Simulation summary

Q: What does sX-LDA give for CrVO4-type aluminium phosphate?
A: The calculated band gap is 7.07 eV.
When AlPO4 (phase not stated) is measured, the optical gap is 8.1 eV.

Task: estimate the MACE-MPA-0 (machine-learned potential) result for tetragonal Nb$_{2}$MoRu$_{4}$Ag (space group No. 123) (-3% isotropic strain within the (001) plane) (remark: doubtful: it relaxed to a cell whose proportions differ from the given one's by over 8%).
Answer: volume 15.4 Å³/atom

Q: What does SevenNet-l3i5 (machine-learned potential) give for monoclinic Ga$_{3}$Al$_{2}$N$_{3}$As$_{2}$ (space group No. 8)?
A: The elastic Debye temperature is 354.1 K.

Task: estimate the LDA result for tetragonal Rb$_{2}$CdGeSe$_{4}$ (space group No. 82).
Answer: formation energy -0.76 eV/atom

Task: estimate the PBEsol result for rhombohedral GaBPAs (space group No. 160) (+2.4% isotropic strain within the (0001) plane).
Answer: volume 17.4 Å³/atom

Task: estimate the WC result for Pb3SnSeSTe2 (space group Pm) (Pm order with 40% unlike pairs).
Answer: calculated band gap 0.54 eV

Q: What does LDA give for monoclinic CCl$_{4}$ (tetrachloromethane) (space group No. 15) (at 8 GPa)?
A: The volume is 16.6 Å³/atom.

Q: What does MACE-MPA-0 (machine-learned potential) give for cubic Ba$_{2}$ScAuO$_{6}$ (space group No. 225)?
A: The longitudinal speed of sound in a polycrystal is 5.644 km/s, the transverse speed of sound in a polycrystal is 3.130 km/s and the elastic Debye temperature is 428.4 K.

Q: What does EAM (force field) give for Pt4Cu3Al (space group I4/mmm) (remark: doubtful: it relaxed to a cell whose proportions differ from the given one's by over 8%)?
A: The volume is 13.4 Å³/atom.

Q: What does LDA give for tetragonal silver thiogallate?
A: The electron effective mass is 0.12 m_e.

Q: What does MACE-MPA-0 (machine-learned potential) give for orthorhombic ZrTiMn$_{2}$Co$_{2}$ (space group No. 20)?
A: The shear modulus (Hill average) is 50.85 GPa, the Young's modulus (Hill average) is 134.4 GPa, the highest zone-centre vibration of the computed cell is 305.7 cm⁻¹, the energy relative to the P-4m2 order is -7.907 meV/atom, the Poisson's ratio (Hill average) is 0.322 and the longitudinal speed of sound in a polycrystal is 5.042 km/s.

Task: estimate the r2SCAN result for orthorhombic Ca$_{4}$Ir$_{2}$PdPtN$_{4}$ (space group No. 69).
Answer: density of states within about 0.4 eV of the Fermi level 0.332 states/eV per atom

Q: What does OFR2 give for Ni3In (space group I4/mmm)?
A: The formation energy is -0.06 eV/atom.
In experiments on Ni3In (P63/mmc), the formation enthalpy is -47.1 kJ/mol (at 298 K).

Q: What does r²SCAN+D3(BJ) give for trigonal Re$_{2}$VS$_{4}$Se$_{2}$ (space group No. 156)?
A: The magnetic moment is 0.23 μB/atom.

Q: What does r²SCAN+D4 give for tetragonal Ba$_{2}$MgS$_{2}$Br$_{2}$ (space group No. 139) (+3.6% isotropic strain within the (001) plane)?
A: The mean in-plane stress, positive in tension is 2.771 GPa.

Q: What does OFR2 give for hexagonal ScAuGa (space group No. 187)?
A: The reflectance at 589 nm is 50.76 %, the refractive index at 589 nm is 2.765, the extinction coefficient at 589 nm is 2.879, the refractive index at 193 nm is 1.409 and the extinction coefficient at 193 nm is 2.203.